DFT results

1. NbRhGe (space group F-43m, No. 216): DFT-PBEsol (remark: doubtful) average high-frequency dielectric constant 22.73, orientationally averaged refractive index in the long-wavelength limit 4.767
2. ordered Cd0.2Hg0.8Se (space group Imm2, No. 44): DFT-PBEsol frequency of the lowest Γ-point optical mode (negative values denote imaginary frequencies) 19.11 cm-1
3. Sn2TaNbO7 (space group Cm, No. 8): DFT-PBEsol frequency of the lowest Γ-point optical mode (negative values denote imaginary frequencies) 49.14 cm-1, average high-frequency dielectric constant 6.604, orientationally averaged refractive index in the long-wavelength limit 2.570
4. Pb2Fe2OS2F2 (space group I4/mmm, No. 139), -3% biaxial (001) strain at constant perpendicular cell length: DFT-PBEsol density of states within about 0.2 eV of the Fermi energy 0.584 states/eV per atom, spin polarization around the Fermi energy -14.57 %, largest local spin magnetic moment μ_spin 2.465 μB, strain energy per atom 18.61 meV atom⁻¹, average in-plane stress (tensile positive) -5.920 GPa
5. Co2NiMgN (space group P4/mmm, No. 123): DFT (r2SCAN) net magnetization 0.64 μB/atom
6. PdNiIn (space group P4/nmm, No. 129): DFT-PBEsol frequency of the lowest Γ-point optical mode (negative values denote imaginary frequencies) 68.58 cm-1
7. InNbO4 (space group P2/c, No. 13): PBEsol+DMFT max. long-lived d moment (PM state) 0.020 μB, largest unscreened (instantaneous) d-shell local moment 1.355 μB
8. Ge3Bi2Se2Te4 (space group R3m, No. 160): rVV10 computed bandgap 0.00 eV
9. Hf3PtSe8 (space group P-3m1, No. 164), -1.6% (0001) biaxial strain: r²SCAN+D3(BJ) strain energy per atom 6.313 meV atom⁻¹, average in-plane stress (tensile positive) -2.655 GPa
10. SbTaO4 (space group I4_1/a, No. 88): DFT-PBEsol V/N 12.5 Å3/atom; vs measured: SbTaO4 (Pnna): volume 13.37 Å³/atom (diffraction)
11. W2MoRu (space group Fm-3m, No. 225): vdW-DF-C09 density of states within about 0.2 eV of the Fermi energy 1.109 states/eV per atom, mean carrier speed at the Fermi energy 3.857 10⁵ m/s, isotropic shear modulus μ (Hill approximation) 99.35 GPa, E_Hill 269.2 GPa, stiffness matrix element C11 404.8 GPa, stiffness matrix element C12 260.7 GPa
12. InB4P3As2 (space group I-4m2): GFN1-xTB (tight binding) stiffness matrix element C11 240.4 GPa, stiffness matrix element C12 29.10 GPa, stiffness matrix element C13 73.35 GPa, stiffness matrix element C33 252.8 GPa, stiffness matrix element C44 -343.7 GPa
13. HfVGa (space group P4/nmm): DFT-PBEsol ΔH_f -0.38 eV atom⁻¹
14. Sc6YN7 (space group I4/mmm, No. 139): DFT-PBEsol stiffness matrix element C33 411.5 GPa, stiffness matrix element C44 159.3 GPa, VRH Poisson's ratio 0.193, longitudinal sound speed in the polycrystalline material 9.400 km/s, polycrystalline transverse sound velocity 5.797 km/s, Debye temperature from elastic wave velocities 840.0 K
15. InBiO4 (space group Cmmm, No. 65), +0.75% (001) biaxial strain: SevenNet-l3i5 (machine-learned potential) strain energy per atom 0.941 meV atom⁻¹, average in-plane stress (tensile positive) 1.429 GPa
16. Ag2CuIn (space group Pmmm, No. 47): hybrid DFT (HSE06) (remark: without LO-TO splitting) maximum zone-center phonon frequency (no LO-TO splitting) 160 cm-1